r2SCAN run on In2Al3PAs4 (I-4m2), +2.4% shear strain between [001] and [100] finished: lowest Γ-point phonon frequency excluding acoustic modes (imaginary reported as negative) = 50.73 cm^-1, average high-frequency dielectric constant = 9.283, direction-averaged n(0) = 3.047
PBEsol run on LaNiZnGa2 (I-4m2, No. 119) (remark: without LO-TO splitting) finished: maximum zone-center phonon frequency (no LO-TO splitting) = 232 cm^-1
PBEsol run on Y2Pt2Ag (Immm, No. 71), on the lattice of Y2Pt2Cu finished: computed bandgap = 0.00 eV
HSE06+D3(BJ) run on As2Se3 (C2/m), -1% uniaxial strain along [010] finished: average volume per atom = 22.2 Å³ per atom [measured: unstrained As2Se3 (C2/m): volume = 23.13 Å³/atom (diffraction)]
PBEsol run on tin sesquioxide (P21/c, No. 14), -2.25% biaxial strain in the (001) plane, other dimensions held finished: lowest Γ-point phonon frequency excluding acoustic modes (imaginary reported as negative) = 64.10 cm^-1, average high-frequency dielectric constant = 6.840, direction-averaged n(0) = 2.615
PBEsol run on ordered Na0.5Li1.5BeS2 (Cm, No. 8), at 2 GPa (remark: without LO-TO splitting) finished: maximum zone-center phonon frequency (no LO-TO splitting) = 618 cm^-1
PBEsol run on ordered Y3Sn0.5Si0.5C (Fm-3m, No. 225) finished: lowest Γ-point phonon frequency excluding acoustic modes (imaginary reported as negative) = 48.94 cm^-1
r2SCAN run on rutile germanium dioxide (P42/mnm, No. 136), -1% uniaxial strain along [110] finished: static εr = 12.6 [measured: unstrained GeO2 (P42/mnm): static permittivity = 14.5 (single crystal, in the basal plane, infrared reflectance)]